DFT results

Nb2NiRu in Pmmm (3 + 3 superlattice) was studied in r2SCAN, where its atomic volume equals 14.9 Å³/atom.
Ta8MnFeP2 in P422 (1 + 1 superlattice) was studied in MACE-MPA-0 (machine-learned potential), where its atomic volume equals 15.8 Å³/atom.
Within PET-OMAD-S (machine-learned potential), Nb3V3Ru2 in Amm2 (1 + 1 superlattice) is found to have an atomic volume of 14.7 Å³/atom.
In experiments on TiAg (P4/mmm), the volume is 17.17 Å³/atom (diffraction). TiAg in Pmma was studied in EAM (force field), where its atomic volume equals 17.7 Å³/atom.
Within r2SCAN, Ba2NiPtRu2Ge4 in P-4m2 (2 + 2 superlattice) is found to have an atomic volume of 21.3 Å³/atom.
Within MACE-MPA-0 (machine-learned potential), CoAgPtNiAl4 in Pmmm (1 + 1 superlattice) is found to have an atomic volume of 13.5 Å³/atom.
NbTaGa in P63/mmc was studied in PBEsol, where its atomic volume equals 16.5 Å³/atom.
Cs2MoI6 in P-3m1 was studied in PBEsol, where its atomic volume equals 40.0 Å³/atom.
In the lab, USi2 (I41/amd) shows a volume of 18.14 Å³/atom (diffraction). USi2 in I41/amd was studied in r2SCAN, where its atomic volume equals 17.5 Å³/atom.
Within HSE06, Mn2FeIr2CoAlGa in Pmm2 (1 + 1 superlattice) is found to have an atomic volume of 13.7 Å³/atom.
Ag4SiGeS2Te4 in Cm (1 + 1 superlattice) was studied in PET-OMat-S (machine-learned potential), where its atomic volume equals 28.2 Å³/atom.
BaSrFeRuO6 in F-43m (1 + 1 superlattice) was studied in PET-OMat-S (machine-learned potential) (remark: not the ground state), where its atomic volume equals 12.9 Å³/atom.